Computed values

Q: What does DFT-LDA give for BeTe [F-43m] (remark: without LO-TO splitting)?
A: The highest zone-center phonon frequency is 488 cm⁻¹.
In experiments on BeTe (F-43m), the highest zone-centre phonon is 461 cm⁻¹ (film, Raman scattering).

Task: estimate the GGA-PBEsol result for hexagonal Ti₄SiC₂S [P6̄m2] (remark: without LO-TO splitting).
Answer: highest zone-center phonon frequency 637 cm⁻¹

Q: What does GGA-PBEsol give for CGeSi4 [Imm2] (remark: without LO-TO splitting)?
A: The highest zone-center phonon frequency is 579 cm⁻¹.

Task: estimate the PET-OMat-S (machine-learned potential) result for tetragonal Al₂BP₂As [I4̄m2] (remark: without LO-TO splitting).
Answer: highest zone-center phonon frequency 629 cm⁻¹